{"formula": "Cd3Sc2Si3O12", "sg": "Ia-3d", "xc": "a Pourbaix diagram (r2SCAN, with tabulated energies of ions and oxides)", "decimal logarithm of the solubility in mol/kg at an electrode potential of 1 V and pH 13": -4.3}
{"formula": "ZrSiO4", "sg": "I41/amd", "xc": "a Pourbaix diagram (r2SCAN, with tabulated energies of ions and oxides)", "decimal logarithm of the solubility in mol/kg at an electrode potential of 1 V and pH 13": -4.8}